First-principles data

Compound  Symmetry  Case  Method  Volume [Å³ per atom]  lab value
BaYSb  I4/mmm  -  GAM  38  -
Y6WO12  R-3  at 4 GPa  PET-OMAD-S (machine-learned potential)  13  Y6WO12 (R-3) at ambient pressure: volume = 13.48 Å³/atom (diffraction)
CaAgTeBr  R-3m  -  r2SCAN+D3(BJ)  29  -
tetragonal KGaTe₂  No. 122  -  TM  34  -